Computed values

When Cs2HfS3 in Cmcm is calculated with r²SCAN+rVV10, the bulk modulus is 28 GPa.
We ran r²SCAN on Fe2Au3B in P2_1/m and found that its bulk modulus is 162 GPa.
We ran r²SCAN+rVV10 on Al14As3P11 in P3 and found that its bulk modulus is 88 GPa.
When Zr2SbN2 in P6_3/mmc is calculated with r²SCAN, the bulk modulus is 135 GPa.
We ran r²SCAN+rVV10 on MnSnSb2 in I-42d and found that its bulk modulus is 45 GPa.
When LuScP2 in P4/mmm is calculated with r²SCAN, the bulk modulus is 97 GPa.
When Mg3MnBe2Al3 in P-62m is calculated with PBEsol, the bulk modulus is 70 GPa.
When Al2Mo3O12 in Ia-3d is calculated with r²SCAN+U+rVV10, the bulk modulus is 70 GPa.
We ran r²SCAN+rVV10 on ordered Cd0.5Zn0.5Se0.5S0.5 in Pna2_1 and found that its bulk modulus is 65 GPa.
We ran r²SCAN+rVV10 on HgCd2Te3 in Cc and found that its bulk modulus is 43 GPa.
When ordered MgHf0.5Ti0.5O3 in R-3 is calculated with r²SCAN+U, the bulk modulus is 168 GPa.
When Ni10Pd6B in Im-3m is calculated with r²SCAN, the bulk modulus is 188 GPa.
We ran r²SCAN on sodalite-type Ca4Al6O13 and found that its bulk modulus is 101 GPa.
When Er3Cu3AlSi2 in Cmc21 is calculated with r²SCAN, the bulk modulus is 99 GPa.
We ran r²SCAN on Rb2Zr9Ru12Al5Sb2 in P-4m2 and found that its bulk modulus is 58 GPa.
We ran r²SCAN on GdGe17Si6O47F in P1 and found that its bulk modulus is 38 GPa.
We ran r²SCAN on Sc6Ru6Ga17 in Fm-3m and found that its bulk modulus is 111 GPa.
We ran r²SCAN+rVV10 on orthorhombic CsPbBr3 in Pnma and found that its bulk modulus is 19 GPa. Measurements on it find a bulk modulus of 15 GPa (orange 3D perovskite, single crystal, high-pressure single-crystal XRD).
We ran r²SCAN+rVV10 on Ba3BiO in Pm-3m and found that its bulk modulus is 43 GPa.
When InHf9TaO21 in P-1 is calculated with r²SCAN, the bulk modulus is 146 GPa.
We ran r²SCAN on CuGe64 in R-3m and found that its bulk modulus is 68 GPa.
When Ir3Be2Al in P-3m1 is calculated with r²SCAN, the bulk modulus is 259 GPa.
When W3ReGa in P4/nmm is calculated with r²SCAN, the bulk modulus is 285 GPa.
When Ca2YAgAsBr5 in R-3m is calculated with r²SCAN+rVV10, the bulk modulus is 22 GPa.
We ran r²SCAN on Cd2HfSiO6 in P21/c and found that its bulk modulus is 226 GPa.
We ran r²SCAN on double perovskite Ba2ScSbO6 and found that its bulk modulus is 154 GPa.
We ran r²SCAN+rVV10 on ordered Ba0.5Sr0.5SiN2 in Pbca and found that its bulk modulus is 146 GPa.
We ran r²SCAN+U on MgNiO3 in R-3 and found that its bulk modulus is 187 GPa.
When HfSiO4 in I4_1/amd is calculated with r²SCAN+rVV10, the bulk modulus is 243 GPa.
We ran r²SCAN on WNiPt in P2_1/m and found that its bulk modulus is 293 GPa.
When Ni3BeSi2 in P-3m1 is calculated with PBEsol, the bulk modulus is 208 GPa.
We ran r²SCAN on Nb8O in Fmmm and found that its bulk modulus is 193 GPa.